| formula | symmetry | system | theory | remark | formation energy from the elements [eV atom⁻¹] | experiment |
|---|---|---|---|---|---|---|
| cubic SnCoIrCr | F-43m | - | DFT (PBEsol) | - | 0.0 | - |
| hexagonal Nb2Mg4O9 | P6_3/m | - | MACE-MPA-0+D3(BJ) (machine-learned potential) | - | -2.9 | Nb2Mg4O9 (P-3c1): formation enthalpy = -4424 kJ/mol (powder, DSC heat of reaction of MgO with Nb2O5) |
| orthorhombic Ru2TbCP | Cmcm | - | r2SCAN meta-GGA | doubtful: it includes the strain energy of another functional's geometry | -0.8 | - |
| cubic Pt2Nb | Fd-3m | - | vdW-DF | - | -0.2 | - |
| tetragonal SnPb4STe4 | I4/mmm | - | DFT (PBEsol) | - | -0.3 | - |
| Ce2Ru2Al2C | C2/m | - | DFT (PBEsol) | - | -0.4 | - |
| α-PbO2-type tin(IV) oxide | Pbcn | - | r2SCAN meta-GGA | - | -1.9 | SnO2 (tetragonal, P42/mnm): formation enthalpy = -580.7 kJ/mol (298 K) |
| monoclinic Au2NaRb3Sb2 | Pm | - | SevenNet-0 (machine-learned potential) | doubtful: it relaxed to a cell whose proportions differ from the given one's by over 8% | -0.5 | - |
| Li3N | Cmcm | - | RPA@r²SCAN | - | -0.4 | Li3N (P6/mmm): formation enthalpy = -165 kJ/mol (298 K) |
| Mg2Hf2Sc | I4/mmm | - | MS2 | - | 0.1 | - |
| orthorhombic Mn4P2O9 | Pnma | - | r²SCAN+rVV10 | doubtful: it includes the strain energy of another functional's geometry | -2.3 | - |
| UBi | Pm-3m | - | SevenNet-l3i5 (machine-learned potential) | - | 0.1 | UBi (Fm-3m): formation enthalpy = -117.2 kJ/mol (298.15 K, National Bureau of Standards selected thermochemical value) |
| monoclinic Au6PtCoMn | Cm | - | SevenNet-0 (machine-learned potential) | - | 0.0 | - |
| PdCo2Ge2 | P4/mbm | - | r2SCAN meta-GGA | - | -0.1 | - |
| monoclinic In4Bi4Se8TeS3 | Pm | - | r²SCAN+D3(BJ) | doubtful: it includes the strain energy of another functional's geometry | -0.5 | - |
| tetragonal AlZnHf2 | P4/mmm | - | r²SCAN+SOC | - | -0.3 | - |
| orthorhombic Ga4Pd | Ccce | - | DFT-LDA | doubtful: it includes the strain energy of another functional's geometry | -0.2 | - |
| tetragonal SnBe2SiP4 | I-4 | - | DFT (PBEsol) | - | -0.3 | - |
| monoclinic Y2Sr2O2S3 | C2/m | - | MACE-MPA-0 (machine-learned potential) | - | -2.6 | - |
| Sn3Zn3Se5Te | P4mm | - | BLYP | doubtful: it includes the strain energy of another functional's geometry | -0.4 | - |
| rhombohedral Ni2ZrMgSb2 | R3m | - | DFT (PBEsol) | - | -0.6 | - |
| hexagonal CoHf6Te2 | P-62m | - | HSE06 hybrid DFT | doubtful: it includes the strain energy of another functional's geometry | -0.5 | - |
| rhombohedral Al3Au2In2Sb7 | R3m | - | r2SCAN meta-GGA | - | -0.1 | - |
| hexagonal Nb5Ta3N8 | P-6m2 | P-6m2-type order, 6% pairs of dissimilar atoms | MACE-MPA-0 (machine-learned potential) | - | -1.1 | - |